* Zr2TiN3 (space group Immm): GGA-PBE E_form -1.71 eV per atom
* AgCu2Al (space group P3m1): r²SCAN (remark: doubtful: it includes the strain energy of another functional's geometry) E_form -0.06 eV per atom
* Gd5Au9Zn3Si4 (space group P-6): PBE+U E_form -0.61 eV per atom
* Ca2ScSbO6 (space group I4/m): WC (remark: doubtful: it includes the strain energy of another functional's geometry) E_form -2.73 eV per atom
* Nb4Zn3In6Si3 (space group Pmm2): LDA (remark: doubtful: it includes the strain energy of another functional's geometry) E_form -0.07 eV per atom
* ReBiO4 (space group Cmcm): GGA-PBEsol (remark: doubtful: it includes the strain energy of another functional's geometry) E_form -1.54 eV per atom
* Ga3InN4 (space group P3m1): r²SCAN E_form -0.45 eV per atom
* Hf2TaNbN4 (space group P3m1), P3m1 ordering, 10% unlike pairs: GGA-PBEsol E_form -1.60 eV per atom
* GaAl6SbAs6 (space group Cm): AM05 E_form -0.35 eV per atom
* BaSrHfTiO6 (space group Pmm2): GGA-PBE E_form -3.26 eV per atom
* B2 IrAl (space group Pm-3m): BLYP (remark: doubtful: it includes the strain energy of another functional's geometry) E_form -0.93 eV per atom [experimental value: formation enthalpy -185.5 kJ/mol (powder, direct synthesis calorimetry)]
* SnGe3S2Se2 (space group Imm2): LDA (remark: doubtful: it includes the strain energy of another functional's geometry) E_form -0.30 eV per atom